Calculated properties

Compound & Symmetry & Functional & Result & experimental value \\
\hline
GaSe & C2/c, no. 15 & r²SCAN+rVV10 & mean atomic volume 25 Å^3/atom & GaSe (P63/mmc): volume 24.13 Å³/atom (diffraction) \\
Cr$_3$Sb$_5$O$_{16}$ & Cc, no. 9 & r²SCAN+U & computed band gap E$_g$ 2.2 eV & - \\
InP (110) surface & - & band alignment in G0W0 (on r²SCAN's bands) & quasiparticle ionisation energy (IE) from G_0W_0 5.98 eV; depth of the G0W0 conduction band minimum below the vacuum level at the most stable surface 4.54 eV & ionisation energy 5.69 eV ((110) face, photoelectric threshold), electron affinity 4.4 eV ((110) face, derived from the photoelectric threshold) \\
CdZn3Ga4Sb4Te4 & R3m & r²SCAN+rVV10 & computed direct band gap 0.09 eV & - \\